Calculated properties

Al4Cu3Ni (P4/mmm, #123); PBE; electronic density of states near the Fermi level (within about 0.2 eV) 0.228 states/eV per atom
IrAgCu (P3m1); PW91; theoretical band gap 0.00 eV
Al2LuScO6 (R3, #146), on the lattice of ScGaAl2O6; PBEsol; theoretical band gap 4.70 eV
Sn3Si7C2 (P3m1, #156), at 4 GPa; PBEsol; V/N 19.9 Å3/atom
GaAg6Sb (Pmm2, #25); rSCAN (remark: doubtful: it includes the strain energy of another functional's geometry); enthalpy of formation 0.03 eV/atom
FeMnO3 (R3c, #161); HSE06 (remark: not the ground state); theoretical band gap 0.00 eV
AlGaBN3 (Cm, #8), at 4 GPa; rev-vdW-DF2 (remark: doubtful); harmonic mean of the directional hole effective masses 0.872 m_0
trigonal Te (P3_121, #152), -2.4% biaxial strain in the (0001) plane; r2SCAN+D3(BJ); energy difference ΔE with respect to the unstrained lattice 3.781 meV/atom; average of the two in-plane principal stresses (tension taken as positive) -0.731 GPa
Cr4S3Se3 (R3, #146), +1.6% uniaxial strain along [0001]; LAK; theoretical band gap 0.50 eV
FeBi2ScO6 (R3, #146); optB88-vdW (remark: not the ground state); net spin moment 0.50 μB per atom
Hf2GeNbO8 (Amm2, #38); PBEsol; electronic density of states near the Fermi level (within about 0.4 eV) 0.116 states/eV per atom
CoCaBO4 (Ccc2, #37); r²SCAN; maximum site-projected spin moment 2.860 Bohr magnetons
NiAg (P3m1, #156); r²SCAN; net spin moment 0.31 μB per atom
FeMgCaH6 (F-43m, #216), +1.5% biaxial strain in the (110) plane; PBEsol; theoretical smallest valence-to-conduction band gap at the same k-point 1.499 eV
VMoCrNi9 (R3m); PBE; net spin moment 0.00 μB per atom
GaAlO3 (R32); LDA; V/N 9.1 Å3/atom
La2Au2GeIn (P3m1, #156); rSCAN; electronic density of states near the Fermi level (within about 0.2 eV) 0.552 states/eV per atom
SrCrO4 (I41/amd); RPBE; effective mass of electrons 1.65 m_0
InAuPdPt (Pmm2, #25), -1% biaxial strain in the (001) plane; PET-OMat-S (machine-learned potential); energy difference ΔE with respect to the unstrained lattice 1.982 meV/atom; average of the two in-plane principal stresses (tension taken as positive) -1.821 GPa
MoWSTe3 (P3m1, #156), +1.2% uniaxial strain along [1-100]; r²SCAN (remark: doubtful: the gap is so narrow that the bands may be crossed or inverted); theoretical band gap 0.11 eV
PbSi7C8 (P3m1); PBE; ρ_calc 4.554 g/cc; average nearest-neighbor distance ⟨d_NN⟩ 1.907 angstrom; a-axis lattice constant 3.170 angstrom; lattice parameter c 20.94 angstrom; avg. NN distance at the Pb site (4 neighbors) 2.177 angstrom
Mg4Cd3O7 (Imm2, #44); LDA; harmonic mean of the directional hole effective masses 1.330 m_0
layered perovskite MoSr2O4, +3% biaxial strain in the (001) plane; rSCAN; theoretical band gap 0.00 eV; vs expt.: unstrained MoSr2O4 (I4/mmm): band gap = 0 eV (a metal, no gap)
rutile (TiO2), -3% biaxial strain in the (001) plane; PET-OMat-S (machine-learned potential); lowest Γ-point phonon frequency excluding acoustic modes (imaginary reported as negative) -81.24 cm⁻¹
AlRuBi2O6 (Fm-3m, #225), at 2 GPa; PBEsol (remark: doubtful); maximum site-projected spin moment 0.399 Bohr magnetons
Al8Cu3Pt2Co3 (Pmm2, #25), +1.2% biaxial strain in the (001) plane; vdW-DF-C09 (remark: doubtful: the smearing may have much effect on the result); spin polarization ratio near the Fermi energy -0.13 %; maximum site-projected spin moment 0.329 Bohr magnetons
AlGa2Sb3 (Imm2, #44); LDA (remark: doubtful: the gap is so narrow that the bands may be inverted); effective mass of electrons 0.02 m_0
SnSi5C6 (P3m1, #156); GLLB-SC; effective mass of electrons 0.44 m_0
GeSi5C6 (P3m1, #156), +3% uniaxial strain along [11-20]; GLLB-SC; harmonic mean of the directional hole effective masses 0.581 m_0
Pd2LaGe2 (I4/mmm, #139), +1% uniaxial strain along [100]; r²SCAN; V/N 19.5 Å3/atom
NiPS3 (C2/m), +1% biaxial strain in the (001) plane; PBE+D3(BJ); a-axis lattice constant 5.806 angstrom; unit-cell edge length b 10.06 angstrom; lattice parameter c 6.427 angstrom; ρ_calc 3.445 g/cc; average nearest-neighbor distance ⟨d_NN⟩ 2.120 angstrom; shortest Ni–X distance (X in the first shell) 2.417 angstrom; vs expt.: NiPS3 (C2/m): a = 5.808, b = 10.095, c = 6.63 Å (powder X-ray diffraction, on the paper's own axes)
Nb2AsP (Cm, #8), -2% uniaxial strain along [100]; PBE; theoretical band gap 0.00 eV